Calculated properties

Compound & Symmetry & Case & Method & Remark & Volume per atom [Å³/atom] & measured \\
\hline
MoCu3 & Pmmn & - & r2SCAN & - & 12.6 & - \\
BaMgGa₃ & I-4m2 & - & TM & doubtful: the cell isn't fully relaxed & 22.8 & - \\
Cd₄Hg₂S₃Te₂Se & Cm & - & Stillinger-Weber (force field) & - & 28.2 & - \\
Si₅C & P3m1 & +0.8% equibiaxial strain in (0001) & HSE06 & - & 16.9 & - \\
cubic hafnium(IV) nitride & I-43d & [110] axis strained uniaxially by -1.5% & r2SCAN & - & 10.7 & unstrained Hf3N4 (I-43d): volume 10.75 Å³/atom (diffraction) \\
ordered In₀.₅Ga₀.₅Sb₀.₂₅As₀.₇₅ & R3m & - & PET-OMat-S (machine-learned potential) & - & 28.3 & - \\
CdHg2Zn2Te5 & R3m & - & PET-MAD-S 1.6 (machine-learned potential) & - & 32.6 & - \\
Nb₂Pt & I4/mcm & at 12 gigapascals & r2SCAN & - & 16.9 & - \\